First-principles data

Formula  Space group  System  Theory  Remark  Result  lab value
TlInV4O9  C2/m  -  PBE+U  -  formation enthalpy -2.17 eV per atom  -
beta-wolfram  -  -  GGA-PBEsol  -  volume 16.0 Å³ per atom  volume = 16.42 Å³/atom (diffraction)
LuPd4P2  P42/mnm  -  SCAN  doubtful: it includes the strain energy of another functional's geometry  formation enthalpy -0.84 eV per atom  -
Fe3Co  R-3m  +0.5% uniaxial strain along [11-20]  GGA-PBE  -  volume 10.8 Å³ per atom  -
PbSn5C6  P3m1  -  GGA-PBEsol  -  harmonic mean of the directional hole effective masses 0.139 m₀  -
Cu2AlGaO4  P-3m1  -  r²SCAN  doubtful  harmonic mean of the directional hole effective masses 4.140 m₀  -
TlInBi2F8  Cm  +0.5% strain applied along the [100] axis  GGA-PBE  -  lattice parameter a 8.098 angstrom; lattice parameter b 8.133 angstrom; cell length c 8.163 angstrom; crystallographic density D_x 5.492 g/cm³; mean nearest-neighbour (NN) spacing 2.302 angstrom; distance from fluorine to the closest atom in its first coordination shell 2.167 angstrom  -
LaNi4As2  P42/mnm  -  GGA-PBE  -  largest on-site spin moment 0.000 μB  -
PbGeSe3  P3m1  -  rVV10  -  formation enthalpy -0.21 eV per atom  -
CsCl-type ruthenium monosilicide  -  under biaxial strain of +1.5% in the (110) plane  r²SCAN  without LO-TO splitting  highest Γ-point phonon frequency 255 cm⁻¹  -
RuPbS4  Cmmm  -  GGA-PBEsol  -  density of electronic states g(E) within roughly 0.2 eV on either side of the Fermi level 0.936 states/eV per atom  -
NbTi3O8  C2/m  -  GGA-PBEsol  -  volume 10.7 Å³ per atom  -